{"compound": "Ta3Al5", "space_group": "Pmmm", "method": "r²SCAN", "cell volume per atom [Å3/atom]": 16.1}
{"compound": "ZrAs2O6F2", "space_group": "P-3m1", "method": "PET-OMAD-S+D3(BJ) (machine-learned potential)", "cell volume per atom [Å3/atom]": 15.2}
{"compound": "SrCa3Rh4Sn4", "space_group": "I4mm", "method": "SevenNet-l3i5 (machine-learned potential)", "cell volume per atom [Å3/atom]": 25.3}
{"compound": "W", "space_group": "Pm-3n", "system": "+1.5% biaxial strain in the (001) plane", "method": "mBEEF", "cell volume per atom [Å3/atom]": 16.0, "expt.": "unstrained W (Pm-3n): volume 16.42 Å³/atom (diffraction)"}
{"compound": "Nb3CuAg", "space_group": "I4mm", "method": "HISS", "cell volume per atom [Å3/atom]": 16.6}
{"compound": "TiTaMnNi", "space_group": "F-43m", "system": "ε_biax = -1% in the (001) plane", "method": "r2SCAN+SOC", "cell volume per atom [Å3/atom]": 13.6}
{"compound": "IrCuAl3", "space_group": "I4mm", "method": "mBEEF", "cell volume per atom [Å3/atom]": 13.7}
{"compound": "CdSiN2", "space_group": "I-42d", "method": "SOGGA", "cell volume per atom [Å3/atom]": 11.7}